Computed values

* Cu3Nb5 [P4/mmm, No. 123], same cell size and shape as Zr5Cu3: LDA density of states within about 0.2 eV of the Fermi level 1.426 states/eV per atom
* 1T-silicon ditelluride, +1.2% [1-100] uniaxial strain: r2SCAN+D3(BJ) density of states within about 0.2 eV of the Fermi level 0.398 states/eV per atom, mean Fermi velocity 4.999 10⁵ m/s, energy relative to the unstrained cell 0.678 meV/atom, uniaxial stress, positive in tension 0.664 GPa
* Ta2SnSe4 [Imm2], +1.2% biaxial strain in the (100) plane: SevenNet-0 (machine-learned potential) energy relative to the unstrained cell 1.628 meV/atom, mean in-plane stress, positive in tension 0.859 GPa
* Ni3Pd [I4/mmm]: r2SCAN bulk modulus 205 GPa
* WCoBa2O6 [Fm-3m, No. 225]: SevenNet-l3i5 (machine-learned potential) volume 14 Å³ per atom [lab value: volume 13.33 Å³/atom (diffraction)]
* Sn2SeTe [Cm, No. 8], +1% [100] uniaxial strain: r2SCAN calculated smallest direct gap 0.859 eV
* NaZrPO5 [C2/c]: DD-r2SCANH calculated band gap 7.4 eV
* LaCoH6 [R-3m]: r2SCAN energy of formation -0.5 eV per atom
* Pt3Fe2Mn5 [P4/mmm, No. 123]: LDA (VWN) density of states within about 0.2 eV of the Fermi level 0.887 states/eV per atom, spin polarisation near the Fermi level 42.66 %, largest spin moment on one atom 3.476 μB
* RhCs3F6 [R-3, No. 148]: BLYP calculated smallest direct gap 2.300 eV
* Ni2Pb3O5 [Cmmm, No. 65]: rev-vdW-DF2 (remark: doubtful) spin polarisation near the Fermi level -30.25 %
* ScAl6GaAs8 [P3m1]: PBEsol (remark: doubtful) mean electron mass 1.36 electron masses
* Pt4WMo [C2/m, No. 12], biaxial ε∥ = -1.6%, (100) plane: r2SCAN lattice constant a 4.870 Å, lattice constant b 8.180 Å, lattice constant c 4.753 Å, density 19.74 g/cm³, mean distance to the nearest neighbour 2.697 Å, shortest distance from Pt to its first shell of neighbours 2.678 Å
* CaLi2PH [Cmcm, No. 63], same cell size and shape as Li2SrPH: HSEsol calculated band gap 1.8 eV
* AlCuPt [Imma, No. 74]: r2SCAN+rVV10 calculated band gap 0.0 eV
* MgAl2O4 (magnesium aluminum oxide) [Cmcm, No. 63], biaxial ε∥ = +3.6%, (001) plane: r2SCAN mean in-plane stress, positive in tension 15.08 GPa